DFT results

Calculations on ZrTiV₃Co intermetallic (R3m) with HSE06 yield a calculated energy gap of 0.00 eV. With PBEsol+DMFT, we obtain for Ni₆Zn₂N (nickel zinc nitride) (P4/mmm) a calculated energy gap of 0.00 eV. With r2SCAN, we obtain for Sr₂AgBi intermetallic (Fm-3m) (remark: doubtful: the gap is so narrow that the bands may be crossed or inverted) a calculated energy gap of 0.11 eV. Calculations on NiAs-type MgTe (P6₃/mmc) (+3% isotropic strain within the (0001) plane) with M06-SX yield a calculated energy gap of 1.51 eV. Measurements on unstrained MgTe (phase not stated) find a band gap of 3.49 eV. Calculations on Mn2Co3Si (P63/mmc) (on the lattice of Ti2Co3Si) with PBEsol+SOC yield a calculated energy gap of 0.00 eV. With HSE06+D3, we obtain for CoSi₄O₁₀ (P4/ncc) a calculated energy gap of 2.55 eV. With HSE06, we obtain for MoTe2 (P63mc) (on the lattice of ZrTe2) a calculated energy gap of 0.00 eV. As measured, MoTe2 (P63/mmc) has a band gap of 0.85 eV (ionic gate spectroscopy). Calculations on Mg₂AuInS₄ (magnesium gold indium sulfide) (Fmm2) with PBE0 yield a calculated energy gap of 2.87 eV. Calculations on ZrPt₇ intermetallic (Fm-3m) with LDA (VWN) yield a calculated energy gap of 0.00 eV. Calculations on Heusler TiRu2Al (Fm-3m) with HSE06 yield a calculated energy gap of 0.00 eV. With r2SCAN, we obtain for Ru2Ni3Al3Si2 (Amm2) (+1% biaxial strain in the (001) plane) a calculated energy gap of 0.00 eV. Calculations on ordered Ti₀.₇₅Zr₀.₂₅S₀.₇₅Se₁.₂₅ (Cm) (at a pressure of 8 GPa) with rev-vdW-DF2 yield a calculated energy gap of 0.00 eV. Calculations on CsCl-type PdAl (+0.5% uniaxial strain parallel to [111]) with HSE06 yield a calculated energy gap of 0.00 eV. Calculations on Ba2Zn2PBiO (Cm) with sX-LDA yield a calculated energy gap of 0.45 eV. Calculations on C10H7Sb3 (P-1) with r2SCAN+rVV10 yield a calculated energy gap of 0.74 eV. With HSE06, we obtain for PX-phase PbTiO3 (I4/m) (at 5 GPa) a calculated energy gap of 3.28 eV. Calculations on cubic perovskite RbHgF₃ (Pm-3m) with r2SCAN (remark: doubtful) yield a calculated energy gap of 1.07 eV. Calculations on VCo intermetallic (P4/nmm) with HSE06 (remark: doubtful) yield a calculated energy gap of 0.00 eV. With PBEsol, we obtain for Ti2Rh4Ni2B (I4/mmm) (-1% uniaxial strain along [110]) a calculated energy gap of 0.00 eV. Calculations on SrCaPt6Al4 (P6/mmm) with WC yield a calculated energy gap of 0.00 eV. With HISS, we obtain for W₂RuPt₉ intermetallic (P4/mmm) a calculated energy gap of 0.00 eV. With EV93, we obtain for CaIn₂SiO₆ (Cc) (-1.2% isotropic strain within the (001) plane) a calculated energy gap of 2.72 eV. With OFR2, we obtain for CoIr₃Ge₂ (cobalt iridium germanide) (P3m1) a calculated energy gap of 0.00 eV. With SCAN+rVV10, we obtain for Y₃FeInS₇ (yttrium iron indium sulfide) (P6₃) a calculated energy gap of 1.62 eV.